With GFN1-xTB (tight binding), we obtain for SnSi [Pmma, No. 51] a volume of 26.9 Å³ per atom. Calculations on GaGe [I$\bar{4}$m2, No. 119] with r²SCAN yield a density of states within about 0.2 eV of the Fermi level of 0.416 states/eV per atom. With PBE+D3(BJ), we obtain for ZnCd$_{2}$Te$_{3}$ [I$\bar{4}$m2, No. 119] a mean electron effective mass of 0.07 electron masses. Calculations on α-PbO (-0.5% (001) biaxial strain) with HSE06 yield a computed smallest direct gap of 3.190 eV. Experimentally, unstrained PbO (P4/nmm) has a smallest direct gap of 2.84 eV (300 K, optical absorption). With WC, we obtain for MoWO$_{6}$ [P2$_{1}$, No. 4] (+2.25% shear, axes [100] and [010]) a computed band gap of 1.06 eV. With PBEsol, we obtain for IrOTe [P3m1] a computed band gap of 0.00 eV. Calculations on Ga$_{3}$InP$_{4}$ [P$\bar{4}$m2, No. 115] (at the lattice parameters of InGa$_{3}$As$_{4}$) with PBEsol0 yield a computed smallest direct gap of 1.958 eV. Calculations on MnSr$_{3}$Ge$_{2}$O$_{9}$ [C2/c, No. 15] with PBE+U yield a volume of 16.6 Å³ per atom. With HSE06, we obtain for pyrophanite (TiMnO$_{3}$) a computed smallest direct gap of 3.423 eV and a largest spin moment on one atom of 4.525 μB. In the lab, it shows an ordered moment of 4.55 μB (I, for Mn, neutron diffraction). With PBE, we obtain for Al$_{3}$Co [R$\bar{3}$m, No. 166] a Drude plasma energy (along c) of 5.636 eV, a resistivity times mean free path, ρλ (mean over directions) of 9.555 10⁻¹⁶ Ω m², a resistivity times mean free path, ρλ (in the basal plane) of 9.184 10⁻¹⁶ Ω m² and a resistivity times mean free path, ρλ (along c) of 10.39 10⁻¹⁶ Ω m². With PBE, we obtain for La$_{4}$TeS$_{3}$O$_{4}$ [Cm, No. 8] (-1% (100) biaxial strain) a volume of 20.5 Å³ per atom. With PBE, we obtain for SnHg$_{3}$Pt$_{2}$ [R3m, No. 160] (at the lattice parameters of Pt$_{2}$In$_{3}$Sn) a density of states within about 0.2 eV of the Fermi level of 0.452 states/eV per atom. With r²SCAN+rVV10, we obtain for 2H-InCuO$_{2}$ [P6$_{3}$/mmc, No. 194] (-1.2% (0001) biaxial strain) a lowest optical phonon at the zone centre (negative if imaginary) of 36.55 cm⁻¹. With r²SCAN, we obtain for Ni$_{5}$Pt$_{4}$Fe$_{2}$Mn [Pmm2, No. 25] a net magnetic moment of 1.28 μB per atom. Calculations on WS$_{2}$ [Pa$\bar{3}$, No. 205] with vdW-DF-cx yield a formation energy of -0.39 eV per atom. In the lab, WS2 (P63/mmc) shows a formation enthalpy of -0.89619 eV/atom (298 K). Calculations on HfAlLuO$_{5}$ [Amm2, No. 38] (at a pressure of 4 GPa) with r²SCAN yield a longest distance from O to its first shell of neighbours of 2.317 Å and a change in volume of -2.274 %. With PBEsol, we obtain for WMo3 [Cmmm] (remark: without LO-TO splitting) a highest zone-center phonon frequency of 263 cm⁻¹. Calculations on CdHg$_{4}$SeTe$_{4}$ [I$\bar{4}$, No. 82] with SCAN (remark: doubtful: it includes the strain energy of another functional's geometry) yield a formation energy of -0.22 eV per atom. With HSE03, we obtain for CaAl2Si2-type BaCd2As2 [P-3m1] a computed smallest direct gap of 0.788 eV. As measured, BaCd2As2 (P-3m1) has a band gap of 0.73 eV (powder, photoluminescence). With PBEsol, we obtain for hexagonal GaP a volume of 20.1 Å³ per atom. In the lab, GaP (F-43m) shows a volume of 20.24 Å³/atom (diffraction). Calculations on ZrGeO4 [Pmmm] with rigid-ion Morse (force field) yield a lowest optical phonon at the zone centre (negative if imaginary) of -97.05 cm⁻¹. Calculations on TaZr$_{3}$Hf$_{2}$N$_{6}$ [P3m1, No. 156] (-4.5% (0001) biaxial strain) with r²SCAN yield a strain normal to the (0001) plane of 2.529 %. Calculations on InB$_{2}$AlN$_{4}$ [P3m1, No. 156] with PBE yield a lowest optical phonon at the zone centre (negative if imaginary) of 85.03 cm⁻¹. Calculations on Nb$_{2}$LiNaO$_{6}$ [R3, No. 146] (+1.5% (0001) biaxial strain) with PBE0@PBE yield a computed band gap of 5.77 eV.